Task: estimate the BLYP result for rock-salt SiC.
Answer: DOS near EF (about ±0.2 eV) 0.149 states/eV per atom

Q: What does DFT (LDA) give for a two-dimensional (2D) nanosheet of Cu3GeSe4?
A: The DOS near EF (about ±0.2 eV) is 0.276 states/eV per atom.

Q: What does optB86b-vdW give for Al4As3N (space group P-43m) (on the lattice of Ga4As3N) (remark: doubtful)?
A: The DOS near EF (about ±0.2 eV) is 0.038 states/eV per atom.

Task: estimate the TPSS result for CaCu5-type LaNi5 (space group P6/mmm).
Answer: DOS near EF (about ±0.2 eV) 0.905 states/eV per atom, spin polarization near the Fermi level -41.91 % and largest on-site spin moment 0.360 Bohr magnetons

Q: What does DFT (PBEsol) give for Sn2Si3CGe4 (space group R3m) (+3% biaxial strain in the (0001) plane)?
A: The DOS near EF (about ±0.2 eV) is 0.092 states/eV per atom, the strain energy per atom is 19.14 meV/atom and the mean biaxial stress (tension positive) is 4.492 GPa.

Q: What does DFT (LDA) give for CuAu-I-type PdMn (remark: not the ground state)?
A: The DOS near EF (about ±0.2 eV) is 0.503 states/eV per atom, the Fermi velocity averaged over the Fermi surface is 4.984 10⁵ m/s, the spin polarization near the Fermi level is -46.07 % and the largest on-site spin moment is 3.760 Bohr magnetons.
Measurements on PdMn (CuAuI type, P4/mmm) find an ordered moment of 4.4 μB (for Mn, 298 K, neutron diffraction).

Task: estimate the DFT (r2SCAN) result for α-Co (space group P6_3/mmc) (+2.4% biaxial strain in the (0001) plane).
Answer: DOS near EF (about ±0.2 eV) 0.801 states/eV per atom, spin polarization near the Fermi level -68.78 %, largest on-site spin moment 1.810 Bohr magnetons, strain energy per atom 16.24 meV/atom and mean biaxial stress (tension positive) 9.531 GPa
Experimentally, unstrained Co (P63/mmc) has an ordered moment of 1.71 μB (powder, for Co).

Task: estimate the DFT (PBEsol) result for PdNi3GeSi3 (space group Pm) (-2.25% biaxial strain in the (100) plane).
Answer: DOS near EF (about ±0.2 eV) 0.273 states/eV per atom, strain energy per atom 10.40 meV/atom and mean biaxial stress (tension positive) -5.048 GPa

Q: What does PBEsol+SOC give for NiAs-type PtSn (space group P63/mmc)?
A: The DOS near EF (about ±0.2 eV) is 0.378 states/eV per atom and the Fermi velocity averaged over the Fermi surface is 9.522 10⁵ m/s.

Q: What does rVV10 give for Ge2V2Te5 (space group P-3m1)?
A: The DOS near EF (about ±0.2 eV) is 0.847 states/eV per atom, the spin polarization near the Fermi level is 94.80 % and the largest on-site spin moment is 2.032 Bohr magnetons.

Q: What does DFT (r2SCAN) give for B2 RuAl (space group Pm-3m)?
A: The DOS near EF (about ±0.2 eV) is 0.757 states/eV per atom and the Fermi velocity averaged over the Fermi surface is 5.731 10⁵ m/s.

Q: What does DFT (r2SCAN) give for AlCu (space group P-1) (-1% uniaxial strain along [001])?
A: The DOS near EF (about ±0.2 eV) is 0.199 states/eV per atom, the strain energy per atom is 1.032 meV/atom and the uniaxial normal stress (compression negative) is -2.229 GPa.